Computed values

According to r2SCAN, V4W3Ir5 (space group P4/mmm) has a site magnetic moment (max.) of 0.71 Bohr magnetons, a saturation magnetic polarisation Js of 0.20 T, a magnitude of the spin polarization at the Fermi level of 9 % and a lowest energy among non-FM spin configurations, referenced to FM of 1 meV per magnetic atom.
At the G₀W₀@r²SCAN, before the exciton level, Ca₂WPN₅ (space group Pmc2₁) shows a one-shot GW bandgap before subtracting the exciton binding energy of 1.80 eV.
At the r²SCAN+U level, Rb2CoPdF6 (space group P4/mmm) shows an E_f of -2.41 eV atom⁻¹.
At the r²SCANh level, SrYCuH₆ (space group I4mm) shows a calculated minimum direct band gap of 0.48 eV and a D_calc of 4.57 g/cm^3.
At the PBE level, Cs2SnCl6 (space group P-3m1) shows a volume per atom of 34.6 Å³/atom. Measurements on Cs2SnCl6 (Fm-3m) find a volume of 30.97 Å³/atom (diffraction).
At the r²SCAN+rVV10 level, GeTe₂ (space group I4̄2d) shows a D_calc of 5.36 g/cm^3, a decomposition energy ΔEd (compound minus competing phases) of 25 meV per atom and an E_coh of 3.04 eV atom⁻¹.
According to r²SCAN+rVV10 with independent particles and HSE06's gap, at 589 nm, NaLiBe₂As₂ (space group P4/nmm) (gap: HSE06, wavelength: 589, thickness: 500) has an optical constant n at 589 nm of 3.11 and a birefringence Δn at 589 nm of 0.161.
According to r2SCAN, Sr2MgMn2As2O2 (space group I4/mmm) has a site magnetic moment (max.) of 3.90 Bohr magnetons, a saturation magnetic polarisation Js of 0.00 T and a lowest energy among non-FM spin configurations, referenced to FM of -506 meV per magnetic atom.
At the r2SCAN level, Li4Ru5Ge3 (space group P3m1) (remark: the magnetic order is undecided) shows a site magnetic moment (max.) of 0.59 Bohr magnetons, a saturation magnetic polarisation Js of 0.00 T, a magnitude of the spin polarization at the Fermi level of 0.0 % and a lowest energy among non-FM spin configurations, referenced to FM of -1 meV per magnetic atom.
At the r2SCAN level, V₃AlC (space group Pm3̄m) shows a volume per atom of 12.7 Å³/atom.
According to r2SCAN, CaRuAl2 (space group Cmcm) has a D_calc of 4.06 g/cm^3, a decomposition energy ΔEd (compound minus competing phases) of 141 meV per atom, an E_coh of 4.33 eV atom⁻¹ and a DOS at EF of 0.61 per eV per atom.
According to r2SCAN, Y₂MnCo₂Ni (space group C2/m) has a net spin moment of 0.84 μB per atom.
At the r2SCAN level, RbInTe₂ (space group I4/mcm) shows a volume per atom of 37.4 Å³/atom.
According to r²SCAN+U, RbLiMnI₄ (space group I4̄) has an E_f of -1.23 eV atom⁻¹.
According to r2SCAN, CrNiB (space group Cmcm) has a bulk modulus of 205 GPa.
According to r2SCAN, ScNbO4 (space group Pc) has a D_calc of 5.07 g/cm^3 and an E_coh of 6.97 eV atom⁻¹.
According to r2SCAN, LiCaGaN₂ (space group P2₁/c) has a net spin moment of 0.00 μB per atom.
According to r²SCAN+rVV10, AcOCl (space group P4/nmm) has a D_calc of 7.26 g/cm^3, a decomposition energy ΔEd (compound minus competing phases) of -244 meV per atom and an E_coh of 6.26 eV atom⁻¹. Measurements on it find a density of 7.23 g/cm³ (tetragonal).
According to r2SCAN, BaSrLu₂O₅ (space group Cmcm) has a net spin moment of 0.00 μB per atom.
At the r2SCAN level, KMg2Au3 (space group P6/mmm) shows a D_calc of 8.32 g/cm^3, a decomposition energy ΔEd (compound minus competing phases) of 109 meV per atom, an E_coh of 2.82 eV atom⁻¹ and a DOS at EF of 0.29 per eV per atom.
At the a learned potential level, Na₃Fe₄O₈ (space group P4̄) shows an energy difference E(lowest other structure found) − E(crystal) with both relaxed by an ML potential instead of DFT of -73 meV per atom.
At the r²SCAN+rVV10 level, KClO₄·H₂O (space group P1) shows a net spin moment of 0.00 μB per atom.
According to PBEsol+DMFT at 600 K with U = 6.5 eV, paramagnetic, Mn₂SiO₄ (space group Imma) (u: 6.5, double counting: following, kelvin: 600) has a paramagnetic DMFT band gap of 3.6 eV, a maximum persistent local moment μ_loc (one Cartesian component, paramagnetic DMFT) of 4.9 Bohr magnetons and a largest single-axis instantaneous local moment from dynamical mean-field theory of 4.87 Bohr magnetons.
According to r²SCAN+U, CoMnF6 (space group C2) has a site magnetic moment (max.) of 3.24 Bohr magnetons and a lowest energy among non-FM spin configurations, referenced to FM of -84 meV per magnetic atom.